* AlAsO4 [I-4]: r2SCAN compression modulus 23 GPa; vs experiment: AlAsO4 (trigonal, P3121): bulk modulus 36 GPa
* Ca3Cu2(AsO4)4 [P1]: derived from AMSET without the carriers' screening of phonons (r2SCAN's bands fitted to HSE06's, with spin-orbit coupling), and from the phonons' Boltzmann equation (r2SCAN+U) figure of merit zT at 900 K and optimal electron doping, with κ_l scaled from its 300 K value 0.0057
* LaNiIn4 [Cmcm]: r2SCAN modulus of rigidity 36 GPa, Young modulus 93 GPa
* orthorhombic GdO3Ti, gap: own, wavelength: 193, period: 100, width: 30, height: 150: r2SCAN+rVV10, with independent particles Re(ñ) of the film at 193 nm 2.26, extinction coefficient k of the film at 193 nm 0.78
* ScTaC [Pmmn]: r2SCAN ΔH_f -0.63 eV/atom
* tetragonal AlCu2InS4 [I-4]: derived from AMSET without the carriers' screening of phonons (r2SCAN's bands fitted to HSE06's, with spin-orbit coupling), and from the phonons' Boltzmann equation (r2SCAN) peak p-type ZT at 600 K with the lattice thermal conductivity scaled from 300 K 0.36
* rhombohedral Ga4HgSb4Te [R3m], (11-20) face: r2SCAN valence band maximum below the vacuum level 4.84 eV
* MnP-type PdSi [Pnma], (013) surface: r2SCAN γ_surf 1.28 J/m2
* tetragonal Ag4Cu5 [I4/mmm]: r2SCAN compression modulus 126 GPa
* monoclinic Na3O4Sb [P2/c]: r2SCAN volume 12.1 A^3/atom; vs experiment: volume 12.21 Å³/atom (diffraction)
* hexagonal Ge2InNi3 [P6/mmm], (0001) face, no spin: r2SCAN work function 4.82 eV
* MgZnS2 [Pna21]: r2SCAN volume 21.1 A^3/atom
* monoclinic AuIn3O6 [C2/m], bands: hse06, direction: fastest, kelvin: 300, field: 300, length: 50: ensemble Monte Carlo (on r2SCAN's valleys corrected by HSE06) maximum electron drift velocity 2.24 10⁷ cm/s, electric field to reach 90% of the maximum electron drift velocity 160 kV/cm, average electron transit velocity for the first 50 nm traveled in a 300 kV/cm field 2.39 10⁷ cm/s, Monte Carlo electron mobility along the field 340 cm² V⁻¹ s⁻¹
* monoclinic HfS5SeZr [Pm]: r2SCAN+D4 lattice thermal conductivity κ_a at room temperature from r2SCAN BTE calculations 8.71 W m⁻¹ K⁻¹, κ_L along b at room temperature (r2SCAN, phonon BTE) 17.17 W m⁻¹ K⁻¹, lattice contribution to the c-axis thermal conductivity at room temperature from Boltzmann transport theory at the r2SCAN level 1.34 W m⁻¹ K⁻¹, proportion of heat-carrying phonon scattering due to four-phonon interactions in an r2SCAN BTE calculation at room temperature 7.0 %, κ-weighted median phonon MFP (r2SCAN, BTE, 300 K) 76.2 nm, mean κ_lat at room temperature with no phonon–isotope scattering (r2SCAN phonon BTE) 9.17 W m⁻¹ K⁻¹
* hexagonal MoNbS4 [P-6m2]: optB86b-vdW ΔH_f -1.03 eV/atom
* triclinic O4SbY [P-1]: r2SCAN ΔH_f -2.62 eV/atom